First-principles data

According to r²SCAN, VNbN2 (P-6m2) (on the lattice of HfNbN2) has a resistivity from phonons at 300 K (in the basal plane) of 48.90 μΩ cm, a resistivity from phonons at 300 K (along c) of 44.43 μΩ cm, an electron-phonon coupling constant λ of 0.324 and an electrons' mean free path at 300 K of 5.612 nm. As measured, Cr (Im-3m) at ambient pressure has a shear modulus of 115.4 GPa and a C12 of 66 GPa (single crystal). As measured, Cr (bcc, Im-3m) at ambient pressure has a Young's modulus of 290 GPa, a C11 of 350 GPa (single crystal, 298 K), a C44 of 99 GPa (298 K) and a Poisson's ratio of 0.21. According to PET-OMAD-S (machine-learned potential), Cr (Im-3m) (at 8 GPa) has a shear modulus (Hill average) of 103.5 GPa, a Young's modulus (Hill average) of 276.8 GPa, an elastic constant C11 of 481.6 GPa, an elastic constant C12 of 184.9 GPa, an elastic constant C44 of 81.02 GPa and a Poisson's ratio (Hill average) of 0.337. Experiment gives Lu (P63/mmc) at ambient pressure a volume of 29.50 Å³/atom (diffraction). At the PET-OMAD-S (machine-learned potential) level, hexagonal close-packed Lu (at 1.5 GPa) shows a volume of 26.2 Å³ per atom. According to PBEsol, ZrB2 (P6/mmm) (on the lattice of TiB2) (remark: doubtful) has a Drude plasma energy (along c) of 4.494 eV. Experiment gives ZrN (Fm-3m) a bulk modulus of 248 GPa. At the PBEsol level, rock-salt ZrN (Fm-3m) shows a bulk modulus of 270 GPa. At the MACE-MPA-0 (machine-learned potential) level, ZrTi2NbN4 (P4mm) shows a lowest optical phonon at the zone centre (negative if imaginary) of 99.15 cm⁻¹. According to PBEsol, lithium rhodium oxide (LiRhO₂) (R-3m) has a lowest optical phonon at the zone centre (negative if imaginary) of -204.1 cm⁻¹. When unstrained CoSi2 (Fm-3m) is measured, the volume is 12.87 Å³/atom (diffraction). At the r²SCAN level, fluorite-type CoSi₂ (Fm-3m) (+2% uniaxial strain along [110]) shows a volume of 12.6 Å³ per atom.